Task: estimate the GGA-PBEsol result for the (10-10) face of HfN (P6_3/mmc) (5.4 Å thick film).
Answer: work function 3.87 eV
In the lab, HfN (Fm-3m) shows a work function of 3.7 eV.

Q: What does GGA-PBE give for Cs4SnTe3S (R3m) (remark: doubtful: it includes the strain energy of another functional's geometry)?
A: The enthalpy of mixing ΔH_mix from the P-43m end members Cs4SnS4 and Cs4SnTe4 is 12.07 meV per atom.

Task: estimate the DFT-LDA result for the (010) face of FeCo2Pt (C2/m) (5.2 Å thick film).
Answer: work function 4.90 eV

Q: What does GLLB-SC give for a nanosheet of HfSSe (C2/m) (3 ML)?
A: The calculated electronic band gap is 1.43 eV.

Q: What does rev-vdW-DF2 give for a nanosheet of orthorhombic PdS2 (layer number N = 1)?
A: The CBM depth below vacuum is 4.47 eV.

Q: What does vdW-DF-cx give for the (111) face of PdCd3 (Pm-3m) (4.8 Å thick film) (remark: doubtful)?
A: The work function is 4.14 eV.

Q: What does GGA-PBEsol give for a nanosheet of Hf4S4TeSe3 (remark: doubtful: the cell and its end members may not have kept one structure)?
A: The alloy formation energy referenced to the corresponding HfSSe and HfSTe sheets is 1.669 meV per atom.

Q: What does GGA-PBEsol give for the (001) face of Pt (15.7 Å thick film)?
A: The average nearest-neighbour interatomic distance is 2.748 Å, the separation of the film's two opposite outermost atomic planes is 13.59 Å and the minimum nearest-neighbour distance is 2.730 Å.

Task: estimate the MACE-MPA-0 (machine-learned potential) result for rock salt PbTe (Fm-3m).
Answer: volume 35.4 Å3/atom
Measurements on it find a volume of 33.73 Å³/atom (diffraction).

Task: estimate the DFT-LDA result for the (010) face of monoclinic HfO2 (P2_1/c) (7.7 Å thick film).
Answer: surface energy σ 3.03 J m⁻²

Q: What does DFT-LDA give for the (11-20) surface of TiBi2AlO6 (R-3) (8.3 Å film) (remark: doubtful: it includes the strain energy of another functional's geometry)?
A: The surface energy σ is 1.01 J m⁻².

Task: estimate the PBE0 result for arsenic replacing sulfur (next to 3 Hf) in HfSnS4 (P-3m1) (1-in-16 replacement).
Answer: calculated widest band gap in the vicinity of the Fermi level 0.847 eV and calculated energy gap between occupied and unoccupied states 0.000 eV